DFT results

Compound & Space group & Case & Method & Result & measured \\
\hline
S6TiZr2 & P-3m1, #164 & - & PBE & DOS near E_F (about ±0.2 eV) 0.348 states/eV per atom & - \\
gamma-Nb4N3 & I4/mmm & - & AM05 & DOS near E_F (about ±0.2 eV) 0.397 states/eV per atom & - \\
AlAsBi2In2 & P3m1, #156 & under 2 GPa pressure & PBE & DOS near E_F (about ±0.2 eV) 0.078 states/eV per atom & - \\
Fe2Ni5 & C2/m, #12 & +4.5% biaxial strain parallel to (001), zero out-of-plane strain & PBEsol & DOS near E_F (about ±0.2 eV) 1.169 states/eV per atom; spin polarization near the Fermi level -70.46 %; maximum site-projected spin moment 2.777 μB; strain energy per atom 57.09 meV atom⁻¹; mean in-plane normal stress in the tension-positive convention 17.20 GPa & - \\
body-centered cubic Al & - & under 2 GPa pressure & PBE & DOS near E_F (about ±0.2 eV) 0.414 states/eV per atom; Fermi-surface average of v_F 16.36 10⁵ m/s; elastic stiffness c11 53.32 GPa; elastic stiffness c12 89.96 GPa; elastic stiffness c44 45.57 GPa & - \\
NbSSe & R3m, #160 & +1.6% isotropic strain within the (0001) plane & r2SCAN & DOS near E_F (about ±0.2 eV) 0.913 states/eV per atom; Fermi-surface average of v_F 2.224 10⁵ m/s & - \\
Ni & - & - & rSCAN & DOS near E_F (about ±0.2 eV) 1.290 states/eV per atom; Fermi-surface average of v_F 3.416 10⁵ m/s; spin polarization near the Fermi level -77.66 %; maximum site-projected spin moment 0.735 μB & ordered moment 0.62 μB (for Ni, neutron scattering) \\
CGe2Si & P-4m2, #115 & - & GFN1-xTB (tight binding) & DOS near E_F (about ±0.2 eV) 0.088 states/eV per atom & - \\